{"formula": "C₂NbSn", "sg": "P3̄m1, trigonal", "xc": "PBEsol", "density of electronic states g(E) within roughly 0.2 eV on either side of the Fermi level [states/eV per atom]": 0.214}
{"formula": "Mg₄O₈PbSi", "sg": "F4̄3m, cubic", "xc": "PBEsol", "electron effective mass m* [m_e]": 0.24}
{"formula": "Al₂GaK", "sg": "F4̄3m, cubic", "case": "keeping the KIn₂Ga lattice", "xc": "PBEsol", "theoretical Eg [eV]": 0.00}
{"formula": "Si-XII", "lab value": "Si (Fd-3m): volume = 20.02 Å³/atom (298 K, diffraction)", "xc": "SevenNet-0 (machine-learned potential)", "mean atomic volume [Å³ per atom]": 18.2}
{"formula": "GeSTe₃", "sg": "Cm, monoclinic", "xc": "LDA", "formation energy from the elements [eV per atom]": 0.02}
{"formula": "Co3ZnC", "sg": "Pm-3m", "xc": "PBE", "mean atomic volume [Å³ per atom]": 10.4}
{"formula": "GeO₂", "sg": "I4₁/amd, tetragonal", "xc": "PBEsol", "lowest zone-center optical phonon frequency (negative if imaginary) [1/cm]": 192.0}
{"formula": "β-SSn", "case": "under biaxial strain of -1.5% in the (100) plane, other dimensions fixed", "xc": "PBEsol", "average distance from each atom to its closest neighbor [Å]": 2.588, "distance from tin to the closest atom in its first coordination shell [Å]": 2.588, "longest Sn bond length in the first coordination shell [Å]": 2.844}
{"formula": "Mo₂ReS₆", "sg": "P3m1, trigonal", "case": "(0001) plane strained biaxially by +1.5%", "xc": "PBE+D3(BJ)", "density of electronic states g(E) within roughly 0.2 eV on either side of the Fermi level [states/eV per atom]": 0.369, "spin polarization around the Fermi energy [%]": 25.09, "highest spin magnetic moment among all atomic sites [μ_B]": 0.484, "strain energy [meV/atom]": 3.730, "average of the two in-plane principal stresses (tension taken as positive) [GPa]": 2.522}
{"formula": "rock-salt ZrC", "sg": "Fm-3m", "lab value": "formation enthalpy = -47.7 kcal/mol, or -1.03 eV/atom (298 K)", "xc": "AM05", "formation energy from the elements [eV per atom]": -0.90}
{"formula": "IrWO5", "sg": "Amm2", "case": "+1.6% biaxial strain in the (001) plane", "xc": "PBE", "mean atomic volume [Å³ per atom]": 13.8}
{"formula": "Mn₂SSe", "sg": "C222, orthorhombic", "xc": "HSE06", "theoretical Eg [eV]": 3.04}
{"formula": "Ga8P2As3Sb3", "sg": "P3m1", "xc": "PBE", "formation energy from the elements [eV per atom]": -0.23}
{"formula": "S₃SeSnTa", "case": "ultrathin sheet, in-plane εxx = εyy = +4%", "xc": "PBEsol", "remark": "doubtful", "work function Φ [eV]": 5.56}
{"formula": "Al₄CoRh", "sg": "P4/mmm, tetragonal", "xc": "LDA", "remark": "without LO-TO splitting", "maximum zone-center phonon frequency (no LO-TO splitting) [1/cm]": 418}
{"formula": "rhombohedral BaO₃Ti", "case": "(101̄0) plane strained biaxially by +1.6%", "xc": "rigid-ion Morse (force field)", "remark": "doubtful", "strain energy [meV/atom]": 6.122, "average of the two in-plane principal stresses (tension taken as positive) [GPa]": 4.730}